Calculated properties

Ba2SrFeS6 [I4/m] by GGA-PBEsol => density of states within about 0.2 eV of the Fermi level 0.822 states/eV per atom, spin polarisation near the Fermi level -56.40 %, largest spin moment on one atom 2.064 μB
S2 Se3 Te1 W3 [Cm] by r2SCAN+D3(BJ) => onset of strong absorption (10 per μm) 1.834 eV, reflectance at 589 nm 39.50 %, refractive index at 589 nm 4.316, extinction coefficient at 589 nm 0.524, refractive index at 193 nm 2.017, extinction coefficient at 193 nm 2.340
Li2MnCl4 [I-4] by LDA+U => theoretical band gap 4.27 eV
Ga1 Pt2 Sc3 [Immm], ε_biax = -1% in the (010) plane by SevenNet-0 (machine-learned potential) => energy relative to the unstrained cell 1.202 meV/atom, mean in-plane stress, positive in tension -1.043 GPa
Al1 N4 Sc3 [P2/m] by PET-OMAD-S (machine-learned potential) => formation energy -1.84 eV per atom
Bi2 Cl1 S4 Y1 [C2/m] by HSE => theoretical band gap 2.51 eV
Pb2Ge3HgTe6 [C2/m] by GGA-PBEsol => volume 28.4 Å³ per atom
Al1 Ga3 N4 [P3m1] by HSE06@PBE => theoretical smallest direct gap 3.580 eV; vs expt.: Al1 Ga3 N4 (alloy, P63mc): band gap = 3.95 eV (film, 106 nm, 300 K, spectroscopic ellipsometry)